According to HSEsol, 2H-molybdenum diselenide (No. 194) has a volume of 20.3 Å3/atom.
At the vdW-DF-cx level, 2D layered perovskite cesium antimony iodide shows a volume of 44.6 Å3/atom. Experiment gives it a volume of 46.04 Å³/atom (diffraction).
At the r2SCAN+D4 level, Mo2N (I41/amd) shows a volume of 11.9 Å3/atom. When it is measured, the volume is 11.76 Å³/atom (diffraction).
According to r2SCAN0, calciotantite (CaTa4O11) has a volume of 12.7 Å3/atom. In the lab, it shows a volume of 12.84 Å³/atom (diffraction).
At the OFR2 level, NaCl-type ytterbium phosphide shows a volume of 21.4 Å3/atom. Experiment gives YbP (Fm-3m) a volume of 21.39 Å³/atom (diffraction).
At the r2SCAN+U level, ilmenite nickel titanate shows a volume of 10.1 Å3/atom. In the lab, it shows a volume of 10.08 Å³/atom (diffraction).
At the BLYP level, K3Nb2AsSe11 (No. 9) (remark: it relaxed far from the starting structure) shows a volume of 33.7 Å3/atom. As measured, it has a volume of 27.76 Å³/atom (diffraction).
According to vdW-DF-cx, L12 YPt3 (No. 221) has a volume of 16.9 Å3/atom. In experiments on YPt3 (Pm-3m), the volume is 16.93 Å³/atom (diffraction).
According to vdW-DF-cx, rhodochrosite (manganese carbonate) (No. 167) has a volume of 10.1 Å3/atom. As measured, MnCO3 (R-3c) has a volume of 10.28 Å³/atom (diffraction).
At the HSEsol level, TmPt2 (No. 227) shows a volume of 17.7 Å3/atom. Experiment gives TmPt2 (Fd-3m) a volume of 17.97 Å³/atom (diffraction).
According to vdW-DF2, orthorhombic germanium monosulfide (No. 62) has a volume of 25.5 Å3/atom. In the lab, it shows a volume of 20.54 Å³/atom (diffraction).
According to optB88-vdW, CaZn2N2 (No. 164) has a volume of 12.5 Å3/atom.